compound, symmetry, observed, functional, bulk modulus B0 [GPa]
Al3 Co1 Cu1, "R3m, #160", -, SevenNet-l3i5 (machine-learned potential), 103
Co4 Cu1 Sc5, "P4/mmm, #123", -, SevenNet-l3i5 (machine-learned potential), 114
Cd3 Hg2 S6 Zn1, "P1, #1", -, hybrid DFT (HSE06), 61
Ba2 Hf2 O8 Zr1, "C2/m, #12", -, DFT (PBEsol), 112
Br6 Cs2 Ge1, "Fm-3m, #225", -, DFT (PBEsol), 11
roquesite (copper indium sulfide), -, bulk modulus = 75 GPa, DFT-LDA, 82
In2 Ir1 Zn1, "P63/mmc, #194", -, MACE-MPA-0 (machine-learned potential), 108
Ag1 Au1 Rh1 Zn3, "I4/mmm, #139", -, DFT (r2SCAN), 135
Ba1 La2 Se3, "P-3m1, #164", -, PET-MAD-S 1.6 (machine-learned potential), 62
half-Heusler NaCdAs, -, -, DFT (r2SCAN), 45
Ag1 I3 Na2, "C2/m, #12", -, MACE-MPA-0 (machine-learned potential), 18
Cs3 Cu1 Rb2 Sb2, "R-3m, #166", -, DFT (PBEsol), 15